DFT results

Mo₂SSe₃ (space group P-6m2, hexagonal)
functional: PBE+D3(BJ)
cell volume per atom: 19.1 Å^3/atom

epsilon-In₂S₃
functional: MACE-MPA-0 (machine-learned potential)
cell volume per atom: 22.6 Å^3/atom
expt.: volume = 21.83 Å³/atom (diffraction)

K₂TeI₆ (space group Fm-3m, cubic)
functional: PBEsol
cell volume per atom: 41.8 Å^3/atom

BiFeO₃ (space group R3c, rhombohedral), +1% biaxial strain parallel to (0001)
functional: PBEsol
remark: not the ground state
cell volume per atom: 11.6 Å^3/atom
expt.: unstrained BiFeO3 (R3c): volume = 12.40 Å³/atom (10 K, diffraction)

CdHgSTe (space group P3m1, trigonal), -2% biaxial strain parallel to (0001)
functional: PBEsol
cell volume per atom: 29.0 Å^3/atom

Hg4Te3Se (space group P-43m), +0.8% uniaxial strain along [110]
functional: LDA
cell volume per atom: 32.3 Å^3/atom

rock-salt SrS, +2% axial strain in the [001] direction
functional: PBEsol+D3(BJ)
cell volume per atom: 26.0 Å^3/atom
expt.: unstrained SrS (Fm-3m): volume = 27.27 Å³/atom (diffraction)

tetragonal BaTiO3 (space group P4mm), +0.5% biaxial strain in the (100) plane
functional: rigid-ion Morse (force field)
remark: doubtful
cell volume per atom: 12.9 Å^3/atom
expt.: unstrained BaTiO3 (P4mm): volume = 12.81 Å³/atom (298 K, diffraction)

HfTiIr2Si4 (space group Pm), -1% biaxial strain in the (001) plane
functional: PBEsol
cell volume per atom: 14.4 Å^3/atom

Ta₅N₆ (space group P6₃/mcm, hexagonal), +3% biaxial strain parallel to (10-10)
functional: MACE-MPA-0 (machine-learned potential)
cell volume per atom: 11.6 Å^3/atom
expt.: unstrained Ta5N6 (P63/mcm): volume = 10.92 Å³/atom (diffraction)

Sn₂SiGe₇C₁₀ (space group C2, monoclinic)
functional: GFN1-xTB (tight binding)
cell volume per atom: 12.4 Å^3/atom

Cs₂LiGaI₆ (space group P4/mmm, tetragonal)
functional: MACE-MPA-0 (machine-learned potential)
cell volume per atom: 43.9 Å^3/atom

TiTaNb₂N₄ (space group P2/m, monoclinic), pressure: 2.5 GPa
functional: PET-OMat-S (machine-learned potential)
cell volume per atom: 10.6 Å^3/atom

CoNi₄Si₁₀ (space group Immm, orthorhombic), -2% biaxial strain parallel to (100)
functional: r2SCAN
cell volume per atom: 12.5 Å^3/atom

Rb₂PbCdI₆ (space group P4/mmm, tetragonal)
functional: PET-MAD-S 1.6 (machine-learned potential)
cell volume per atom: 46.6 Å^3/atom

CaBe2Ge2-type SrPt₂As₂, -0.8% biaxial strain parallel to (100)
functional: PET-OMat-S (machine-learned potential)
cell volume per atom: 20.4 Å^3/atom

Ba₁₀InAl₁₀Bi (space group Pmm2, orthorhombic), +0.8% biaxial strain parallel to (001)
functional: r2SCAN
cell volume per atom: 33.3 Å^3/atom

LaCo₂Ge₂ (space group I4/mmm, tetragonal)
functional: PBE
cell volume per atom: 17.3 Å^3/atom

GeSnSTe (space group P4/mmm, tetragonal), pressure: 4 GPa
functional: PBE
cell volume per atom: 25.1 Å^3/atom

CaAgCoAs₂ (space group I-4m2, tetragonal), -2.25% biaxial strain parallel to (110)
functional: PET-OMat-S (machine-learned potential)
remark: not the ground state
cell volume per atom: 18.7 Å^3/atom

Co (space group Fm-3m)
functional: PBE
cell volume per atom: 10.8 Å^3/atom
expt.: volume = 11.13 Å³/atom (291 K, diffraction)

Zn₅S₄Se (space group I-4m2, tetragonal), +1.2% biaxial strain parallel to (001)
functional: r2SCAN
cell volume per atom: 20.3 Å^3/atom

Ta₂CSi (space group R-3m, rhombohedral)
functional: PBEsol
cell volume per atom: 13.8 Å^3/atom

Zn₂Al₂O₅ (space group P6₃/mmc, hexagonal), -2% biaxial strain parallel to (10-10)
functional: SevenNet-l3i5 (machine-learned potential)
cell volume per atom: 10.4 Å^3/atom